Simulation summary

When Pt$_2$Te$_3$ (P2$_1$/m, #11) is calculated with optB86b-vdW, the volume per atom is 23.8 Å³ per atom. Experiment gives Pt2Te3 (R-3m) a volume of 23.54 Å³/atom (diffraction).
When N$_4$ThTi$_2$ (Cmmm, #65) is calculated with r2SCAN, the E$_{form}$ is -1.60 eV/atom.
When NaTl2InF6 (P-3m1) is calculated with PBE0, the net magnetic moment μ is 0.00 μB per atom.
When Rh$_2$SnV (Fm$\bar{3}$m, #225) is calculated with r2SCAN, the bulk modulus B is 194 GPa.
We ran the RPA on formation and cohesion (on PBE's orbitals) on N$_5$Ti$_4$ (I4/m, #87) and found that its RPA formation energy is -1.49 eV/atom and its E$_{coh}$ (RPA) is 6.13 eV/atom.
We ran r2SCAN on rock salt BrLi (Fm$\bar{3}$m, #225) and found that its rigidity modulus is 18.5 GPa and its modulus of elasticity is 45 GPa. In the lab, it shows a shear modulus of 15.02 GPa (NaCl structure, polycrystal, 298 K, Voigt-Reuss-Hill average of single-crystal constants, from single-crystal elastic constants) and a Young's modulus of 37.67 GPa (NaCl structure, polycrystal, 298 K, Voigt-Reuss-Hill average of single-crystal constants, from single-crystal elastic constants).
When K$_3$La$_3$S$_4$Te$_2$ (P$\bar{3}$m1, #164) is calculated with r2SCAN+rVV10, the net magnetic moment μ is 0.00 μB per atom.
When ordered Cs$_{0.8}$Rb$_{0.2}$Cl (Cmcm, #63) is calculated with PBE, the E$_{form}$ is -1.97 eV/atom.
When ordered Cs$_3$LaI$_{3.5}$Br$_{2.5}$ (P1, #1) is calculated with HSE06, the calculated band gap is 4.51 eV.
We ran r2SCAN on Fe$_5$Na$_2$O$_8$ (P$\bar{4}$, #81) and found that its D$_{calc}$ is 3.76 g/cc, its E$_{hull}$ (compound itself excluded from the hull) is 112 meV atom⁻¹, its E$_{coh}$ per atom is 4.82 eV/atom and its electronic DOS g(E$_F$) is 0.20 per eV per atom.
We ran r2SCAN on IrPtRh$_2$ (P$\bar{6}$m2, #187) and found that its E$_{form}$ is 0.00 eV/atom.
When Lu3InC (Pm-3m, no. 221) is calculated with r2SCAN, the rigidity modulus is 81 GPa and the modulus of elasticity is 190 GPa.